Computed values

TiRhCu2 (P4/mmm) by DFT-HSE06 (remark: without LO-TO splitting) => highest-frequency Γ mode without LO–TO splitting 246 1/cm
rutile-type IrO₂ by HISS+SOC (remark: without LO-TO splitting) => highest-frequency Γ mode without LO–TO splitting 819 1/cm [experiment: highest zone-centre phonon = 752 cm⁻¹ (rutile, Raman scattering)]
TiNb5W2Al4 (I4mm) by MACE-MPA-0 (machine-learned potential) (remark: doubtful: the cells may differ in a second way, such as a distortion that only some of them made, so their differences needn't come from the stated change; without LO-TO splitting) => highest-frequency Γ mode without LO–TO splitting 307 1/cm
monoclinic Fe₂Al₃Ga (C2, No. 5), (001) biaxial strain, ε = -0.5% by CHGNet 0.3.0 (machine-learned potential) (remark: without LO-TO splitting) => highest-frequency Γ mode without LO–TO splitting 370 1/cm
rhombohedral Ba₂Mg₃Ge (R3̄m, No. 166) by DFT-HSE06 (remark: without LO-TO splitting) => highest-frequency Γ mode without LO–TO splitting 268 1/cm
rhombohedral InGa₃P₄ (R3m, No. 160) by DFT-PBEsol (remark: without LO-TO splitting) => highest-frequency Γ mode without LO–TO splitting 378 1/cm
rhombohedral Hg₄SSe₃ (R3m, No. 160) by DFT-r2SCAN (remark: without LO-TO splitting) => highest-frequency Γ mode without LO–TO splitting 245 1/cm
orthorhombic Ca₂ThS₄ (Cmmm, No. 65) by DFT-PBEsol (remark: without LO-TO splitting) => highest-frequency Γ mode without LO–TO splitting 281 1/cm
In2Al3Sb5 (R3m) by DFT-r2SCAN (remark: without LO-TO splitting) => highest-frequency Γ mode without LO–TO splitting 324 1/cm
orthorhombic CuSn₅ (Cmmm, No. 65) by PET-OMat-S (machine-learned potential) (remark: without LO-TO splitting) => highest-frequency Γ mode without LO–TO splitting 161 1/cm
hexagonal TiAgIn (P6₃/mmc, No. 194) by PET-OMat-S (machine-learned potential) (remark: without LO-TO splitting) => highest-frequency Γ mode without LO–TO splitting 185 1/cm
rhombohedral MoAu₃ (R3̄m, No. 166), fixed MoPd₃ cell by DFT-HSE06 (remark: without LO-TO splitting) => highest-frequency Γ mode without LO–TO splitting 258 1/cm
cubic Au₃N (Pm3̄m, No. 221) by DFT-HSE06 (remark: without LO-TO splitting) => highest-frequency Γ mode without LO–TO splitting 469 1/cm
orthorhombic Ti₄TaV₃Mn₂ (Amm2, No. 38), ε = +3% along [100], all other strain components zero by PET-OMAD-S (machine-learned potential) (remark: without LO-TO splitting) => highest-frequency Γ mode without LO–TO splitting 290 1/cm
monoclinic BiIn₂SbTe₆ (Cm, No. 8), applied [100]–[010] shear of +2.25% by rVV10 (remark: without LO-TO splitting) => highest-frequency Γ mode without LO–TO splitting 148 1/cm
monoclinic NiWO₄ by DFT-HSE06 (remark: not the ground state; without LO-TO splitting) => highest-frequency Γ mode without LO–TO splitting 915 1/cm [experiment: highest zone-centre phonon = 892 cm⁻¹ (monoclinic wolframite, single crystal, 300 K, polarized Raman scattering)]
cubic TiRhCuGa (F4̄3m, No. 216), (111) biaxial strain, ε = +1.2% by PET-OMat-S (machine-learned potential) (remark: without LO-TO splitting) => highest-frequency Γ mode without LO–TO splitting 226 1/cm
Sc4AuCu3 (P4/mmm) by PET-MAD-S 1.6 (machine-learned potential) (remark: without LO-TO splitting) => highest-frequency Γ mode without LO–TO splitting 233 1/cm
TiP (P-6m2) by DFT-HSE06 (remark: without LO-TO splitting) => highest-frequency Γ mode without LO–TO splitting 343 1/cm
trigonal MgCd₃SeTe₃ (P3m1, No. 156), ε = +1.5% along [112̄0], all other strain components zero by DFT-PBEsol (remark: without LO-TO splitting) => highest-frequency Γ mode without LO–TO splitting 257 1/cm
TaRu2Ti (Fm-3m) by DFT-PBEsol (remark: without LO-TO splitting) => highest-frequency Γ mode without LO–TO splitting 219 1/cm
tetragonal NbZn (P4/mmm, No. 123) by DFT-HSE06 (remark: without LO-TO splitting) => highest-frequency Γ mode without LO–TO splitting 248 1/cm
trigonal ZrSn₃S₇Se (P3m1, No. 156) by r2SCAN+rVV10 (remark: without LO-TO splitting) => highest-frequency Γ mode without LO–TO splitting 356 1/cm
B19 TiAu martensite, (001) in-plane biaxial strain of +1.5%, no out-of-plane cell relaxation by DFT-PBEsol (remark: without LO-TO splitting) => highest-frequency Γ mode without LO–TO splitting 215 1/cm
cubic Hf₂MnRu (Fm3̄m, No. 225) by DFT-r2SCAN (remark: without LO-TO splitting) => highest-frequency Γ mode without LO–TO splitting 219 1/cm
CsRbLi2Zn2O4 (C222), +2% uniaxial strain along [001], other dimensions held by DFT-PBEsol (remark: without LO-TO splitting) => highest-frequency Γ mode without LO–TO splitting 537 1/cm
tetragonal TaZnGaMg (I4̄m2, No. 119), fixed TaZnGaAl cell by HISS (remark: without LO-TO splitting) => highest-frequency Γ mode without LO–TO splitting 412 1/cm
cubic LaPdAs (F4̄3m, No. 216) by DFT-PBEsol (remark: without LO-TO splitting) => highest-frequency Γ mode without LO–TO splitting 157 1/cm
trigonal Tl₂S (P3̄m1, No. 164) by DFT-r2SCAN (remark: without LO-TO splitting) => highest-frequency Γ mode without LO–TO splitting 184 1/cm
monoclinic Na₂CuAg₃Cl₆ (C2, No. 5), (100) in-plane biaxial strain of -3.6%, no out-of-plane cell relaxation by DFT-PBEsol (remark: without LO-TO splitting) => highest-frequency Γ mode without LO–TO splitting 252 1/cm
rhombohedral In₄GaP₂Sb₃ (R3m, No. 160), (0001) in-plane biaxial strain of +2.4%, no out-of-plane cell relaxation by DFT-PBEsol (remark: without LO-TO splitting) => highest-frequency Γ mode without LO–TO splitting 293 1/cm
monoclinic In₃Si₂Bi₂ (C2/m, No. 12) by DFT-PBEsol (remark: without LO-TO splitting) => highest-frequency Γ mode without LO–TO splitting 377 1/cm